crystal & symmetry & case & functional & remark & theoretical band gap E_g [eV] & observed \\
\hline
Rb2TeO2F4 & I4/m & -2.4% uniaxial strain along [001] & r2SCAN+D3(BJ) & - & 4.06 & - \\
Hg2Mg2Se3Te & P3m1 & +2% isotropic strain within the (0001) plane & AM05 & doubtful: the gap is so narrow that the bands may be crossed or inverted & 0.03 & - \\
NbRb2CsSe3Te & Cm & uniaxial strain ε = +3% along [010] & MS0 & - & 2.16 & - \\
Rh4ZrHfMg2 & P4/mmm & - & hybrid DFT (HSE06) & - & 0.00 & - \\
KH2N & P21/m & - & hybrid DFT (HSE06) & - & 3.58 & - \\
Mg2CaSb2 & P-3m1 & - & HSE06@PBE & - & 1.32 & - \\
ordered MoAs1.75P0.25 & P3m1 & - & DFT (PBEsol) & - & 0.00 & - \\
MoHfTaS6 & P3m1 & - & HSE06+D3(BJ) & - & 0.00 & - \\
SrLiAs & P-6m2 & - & GW (G₀W₀@r2SCAN) & - & 1.39 & - \\
Sn2SeTe & R-3m & - & hybrid DFT (HSE06) & - & 0.00 & - \\
MgCaSrPSb & Cmc21 & - & DFT (r2SCAN) & - & 1.23 & - \\
CrCaOSe & Pmn21 & at the lattice parameters of CaCrOS & HISS & doubtful & 2.01 & - \\
YSc2AlN4 & Cmmm & +3.6% biaxial strain in the (010) plane, other dimensions held & r2SCANh & - & 1.37 & - \\
InIr2W & P4/mmm & - & DFT (r2SCAN) & - & 0.00 & - \\
Sn2MgS2Se & Immm & - & SCAN0 & - & 1.18 & - \\
TiCu2Ag2Se4 & I-42m & - & vdW-DF-C09 & - & 1.32 & - \\
Na2Rb2SeTe & P4mm & - & DSH & - & 3.58 & - \\
AgMgCl3 & R-3 & +1.5% isotropic strain within the (0001) plane & r2SCAN+D3(BJ)-ATM & - & 3.65 & - \\
Ga2Pb3O6 & I4/mmm & - & r2SCANh & - & 2.48 & - \\
L12 Fe3Ga & Pm-3m & +4.5% shear strain between [001] and [110] & PBEsol+DMFT & - & 0.00 & - \\
VNb3Ta2N6 & P-6m2 & - & HISS & - & 0.00 & - \\
AlAgRuMo5 & Pmm2 & - & HISS & - & 0.00 & - \\
V2RbCsN4 & F-43m & - & hybrid DFT (HSE06) & - & 1.30 & - \\
ordered Mg0.5Zn0.5O & P-4m2 & - & WC & - & 1.90 & Mg0.5Zn0.5O (alloy, P63mc): band gap = 4.5 eV (film) \\